Mg2SSe (R3m)
functional: DFT-LDA
atomic volume: 24.1 Å3/atom

Sc2TaNbAg4 (Pmm2)
functional: PET-OMat-S (machine-learned potential)
atomic volume: 18.6 Å3/atom

InB2As3 (Cmc21), at 16 GPa
functional: GGA-PBE
atomic volume: 15.5 Å3/atom

orthorhombic Sn2GeSi (Pmm2)
functional: PET-MAD-S 1.6 (machine-learned potential)
atomic volume: 28.0 Å3/atom

CdInAlO4 (R3m), -0.5% uniaxial strain along [0001]
functional: GGA-PBEsol
atomic volume: 12.2 Å3/atom

trigonal LaLuSc2O6 (P-3m1)
functional: CHGNet 0.3.0 (machine-learned potential)
atomic volume: 14.4 Å3/atom

trigonal Al4Te2SeS (P3m1)
functional: DFT-LDA
atomic volume: 25.8 Å3/atom

hexagonal BaZrNi10 (P6/mmm)
functional: GGA-PBE
atomic volume: 13.9 Å3/atom

cubic KNbH3 (Pm-3m), biaxial ε_∥ = +2%, (111) plane
functional: GGA-PBE
atomic volume: 13.0 Å3/atom

HfWSe8 (P422)
functional: GGA-PBE
atomic volume: 23.4 Å3/atom

tetragonal Sr5Hg4Al (P4/mmm)
functional: PBE+rVV10L
atomic volume: 31.2 Å3/atom

tetragonal TaNbO5 (I4mm), at p = 2 GPa
functional: PET-OMat-S (machine-learned potential)
atomic volume: 19.2 Å3/atom

tetragonal TaO2 (tantalum dioxide) (I41/a)
functional: GGA-PBE
atomic volume: 11.9 Å3/atom

rhombohedral CsNaCl2 (R-3m)
functional: RPBE
atomic volume: 35.4 Å3/atom

orthorhombic HFeO2 (Pmn21)
functional: DFT-LDA
atomic volume: 6.6 Å3/atom
lab value: HFeO2 (Cmc21): volume 9.31 Å³/atom (diffraction)

WMoTe4 (Pm)
functional: optB88-vdW
atomic volume: 26.6 Å3/atom

orthorhombic CoVS4 (Cmmm)
functional: GGA-PBE
atomic volume: 16.7 Å3/atom

monoclinic Hf5SnN6 (C2/m)
functional: GGA-PBEsol
atomic volume: 12.1 Å3/atom

rhombohedral Zn5S4Se (R3m), under uniaxial strain of -1.5% in the [11-20] direction
functional: Stillinger-Weber (force field)
atomic volume: 20.3 Å3/atom

trigonal Zr10AlPb6Sn (P-31m)
functional: r²SCAN
atomic volume: 22.7 Å3/atom

tetragonal KMgScN2 (P-4m2)
functional: PBE+rVV10L
atomic volume: 19.3 Å3/atom

3R-copper indium oxide
functional: vdW-DF-cx
atomic volume: 13.8 Å3/atom
lab value: volume 13.60 Å³/atom (diffraction)

MoCoP (Pnma)
functional: GGA-PBE
atomic volume: 12.1 Å3/atom

HfC (P63mc)
functional: GGA-PBEsol
atomic volume: 14.3 Å3/atom

ZrTiWSi6 (P2)
functional: optB88-vdW
atomic volume: 15.0 Å3/atom

hexagonal LuGaO3 (P63/mmc), under uniaxial strain of -3.6% in the [1-100] direction
functional: MACE-MPA-0+D3(BJ) (machine-learned potential)
atomic volume: 11.8 Å3/atom

tetragonal Hf3ZrO8 (P-4m2)
functional: GGA-PBE
atomic volume: 11.3 Å3/atom

hexagonal Li2AgP (P63/mmc)
functional: MACE-MPA-0 (machine-learned potential)
atomic volume: 15.8 Å3/atom

In3GaSe4 (P3m1)
functional: MACE-MPA-0+D3(BJ) (machine-learned potential)
atomic volume: 28.9 Å3/atom

trigonal FeCoSi (P-3m1), biaxial ε_∥ = +1.2%, (0001) plane
functional: GGA-PBE
atomic volume: 11.1 Å3/atom

orthorhombic NbMoGe2Si2 (F222), under uniaxial strain of -2.25% in the [100] direction
functional: CHGNet 0.3.0 (machine-learned potential)
atomic volume: 15.1 Å3/atom

rhombohedral Mg6ZnO7 (R-3m), under uniaxial strain of +0.8% in the [0001] direction
functional: PET-OMAD-S+D3(BJ) (machine-learned potential)
atomic volume: 9.2 Å3/atom